{"formula": "cubic perovskite potassium manganese fluoride", "sg": "Pm-3m", "xc": "PBEsol+U", "maximum site-projected spin moment [μ_B]": 4.662, "experiment": "ordered moment 5.1 μB (perovskite, for Mn, neutron diffraction)"}
{"formula": "VNbO4", "sg": "P21", "xc": "HSE06", "maximum site-projected spin moment [μ_B]": 1.483}
{"formula": "europium telluride(0 0 1) surface", "sg": "Fm-3m", "case": "6.4 Å slab", "xc": "PBEsol", "maximum site-projected spin moment [μ_B]": 6.639}
{"formula": "Ba3CdFe2O6", "sg": "C2/m", "xc": "r²SCAN", "maximum site-projected spin moment [μ_B]": 3.444}
{"formula": "alpha-trititanium pentoxide(0 0 1) surface", "case": "5.0 Å slab", "xc": "r²SCAN", "maximum site-projected spin moment [μ_B]": 0.010}
{"formula": "huntite-type YFe3B4O12", "sg": "R32", "xc": "PBE", "remark": "not the ground state", "maximum site-projected spin moment [μ_B]": 4.076}
{"formula": "Cd3CoSe4", "sg": "Amm2", "xc": "RPBE", "maximum site-projected spin moment [μ_B]": 2.267}
{"formula": "CrReO4", "sg": "P-43m", "xc": "PBEsol", "remark": "doubtful: differences from other cells or methods may come from unequal k-meshes, smearings or other settings", "maximum site-projected spin moment [μ_B]": 2.923, "experiment": "CrReO4 (C2/m): ordered moment 1.91 μB (for Cr, 2 K, neutron powder diffraction)"}
{"formula": "BiFe2AlO6", "sg": "R3", "xc": "mBJ", "maximum site-projected spin moment [μ_B]": 4.035}
{"formula": "β-manganese pyrovanadate", "xc": "PBEsol0", "remark": "not the ground state", "maximum site-projected spin moment [μ_B]": 4.060, "experiment": "Mn2V2O7 (alpha, triclinic, P-1): ordered moment 5.19 μB (single crystal, for Mn, 4 K, single-crystal neutron diffraction refinement)"}
{"formula": "SrC2-II", "sg": "C2/c", "case": "neutral C vacancy, 24-atom cell", "xc": "r²SCAN", "remark": "doubtful", "maximum site-projected spin moment [μ_B]": 0.773}
{"formula": "CsMn2P2(1 0 1) surface", "sg": "I4/mmm", "case": "3.6 Å slab", "xc": "revPBE", "maximum site-projected spin moment [μ_B]": 3.160}
{"formula": "H12CrN4Cl2I", "sg": "C2/m", "case": "neutral N on the Cl site (NCl), cell size N_atoms = 40", "xc": "PBEsol", "remark": "doubtful", "maximum site-projected spin moment [μ_B]": 2.846}
{"formula": "V2Sn2S6TeSe", "sg": "P3m1", "xc": "HSE03", "maximum site-projected spin moment [μ_B]": 1.592}
{"formula": "GdVO4", "sg": "I41/amd", "xc": "PBE+U", "maximum site-projected spin moment [μ_B]": 6.838}
{"formula": "ScBiFe2O6", "sg": "R3", "xc": "PBEsol", "maximum site-projected spin moment [μ_B]": 3.699}